HSEsol predicts that CuGaCr2Se6 in R3 (-0.5% uniaxial strain along [0001]) has a calculated bandgap of 0.0 eV.
DFT (PBE) predicts that Ni5Te8 in P-3m1, No. 164 (+0.8% biaxial strain parallel to (11-20)) has a volume of 22 Å^3/atom.
MACE-MPA-0 (machine-learned potential) predicts that VSi3C4 in P3m1 has a ΔH_f of -0.2 eV/atom.
LDA (VWN) predicts that germanium ditelluride in P42/mnm, No. 136 has an average DOS within approximately ±0.2 eV of the Fermi level of 0.940 states/eV per atom.
DFT (PBEsol) gives LiLaAg2 in P4/mmm, No. 123 (+1.6% [110] uniaxial strain, lateral dimensions fixed) a mean nearest-neighbour distance of 3.097 Å, a minimum first-shell distance around La of 3.097 Å and a longest La–X distance (X = first-shell neighbor) of 3.731 Å.
DFT (PBEsol) predicts that MgSnSSe in R3m, No. 160 has a ΔH_f of -0.8 eV/atom.
When TeO2 (alpha-TeO2 (paratellurite), P41212) is measured, the smallest direct gap is 3.79 eV (powder, diffuse reflectance spectroscopy). HSE06@PBE gives tellurium(IV) oxide in P212121, No. 19 a calculated minimum direct band gap of 4.305 eV.
PET-OMat-S (machine-learned potential) gives TaSiC2 in P3m1, No. 156 (P3m1-type order, 25% pairs of dissimilar atoms) a volume of 12 Å^3/atom.
rigid-ion Morse (force field) predicts that BaCaTi2O6 in P4/mmm, No. 123 (under uniaxial strain of -2% in the [001] direction) has a volume of 12 Å^3/atom.
DFT (PBE) predicts that ZrMoC2 in R-3m, No. 166 (under uniaxial strain of -3.6% in the [0001] direction) has a volume of 11 Å^3/atom.
DFT (r2SCAN) predicts that Ga2AlBN4 in Cm, No. 8 has a m_e* of 0.31 mₑ.
DFT (PBE) predicts that cubic perovskite calcium ruthenium trioxide has a magnetization M of 0.4 μB per atom.
In the lab, Co (fcc, Fm-3m) shows a density of 8.8 g/cm³ (298 K). In the lab, Co (γ (β), face-centered cubic, Fm-3m) shows a = 3.544 Å. DFT (PBE) gives face-centered cubic cobalt metal (ferromagnetic) an a-axis length of 3.518 Å, a density of 8.990 g cm⁻³ and a mean nearest-neighbour distance of 2.488 Å.
GFN1-xTB (tight binding) gives ordered NbS0.75Se1.25 in P3m1, No. 156 (-1.5% biaxial strain parallel to (0001)) a volume of 16 Å^3/atom.
DFT (r2SCAN) gives Bi2RuFeO6 in R3, No. 146 (remark: not the ground state; doubtful: it includes the strain energy of another functional's geometry) a ΔH_f of -1.2 eV/atom.
DFT (r2SCAN) predicts that TaSbO5 in Cmmm, No. 65 has a ΔH_f of -2.0 eV/atom.
DFT (PBE) predicts that LiNbO3-type manganese metatitanate (-3% biaxial strain parallel to (0001)) has a magnetization M of 0.0 μB per atom.
In experiments on MgCl2 (R-3m), the band gap is 9.2 eV. rev-vdW-DF2 predicts that CdI2-type anhydrous magnesium chloride has a calculated bandgap of 5.4 eV.
DFT (PBE) predicts that ordered Sn0.2Si0.8C in P3m1, No. 156 has a calculated bandgap of 0.9 eV.
PET-OMat-S (machine-learned potential) predicts that CoNiGeSi in Pm, No. 6 has a lowest zone-centre optic mode frequency (negative when imaginary) of 120.5 1/cm.
DFT (PBE) predicts that lithium iron(II) arsenate in I-4, No. 82 has a density of 3.490 g cm⁻³, a mean nearest-neighbour distance of 1.815 Å, an a-axis length of 4.924 Å, a c-axis lattice parameter of 7.917 Å and an avg. NN distance at the Fe site (4 neighbors) of 2.007 Å.
As measured, La2O3 (P-3m1) has a band gap of 5.9 eV. GW (G0W0@PBE) gives hexagonal lanthanum sesquioxide in P-3m1, No. 164 a calculated bandgap of 5.4 eV.
PET-OMAD-S (machine-learned potential) predicts that YSc2AlN4 in Cm, No. 8 (-1.5% biaxial strain parallel to (100)) has a volume of 11 Å^3/atom.
DFT (PBE) gives ordered AlAs0.5Sb0.5 in C222, No. 21 (under uniaxial strain of -1.5% in the [100] direction) a volume of 27 Å^3/atom.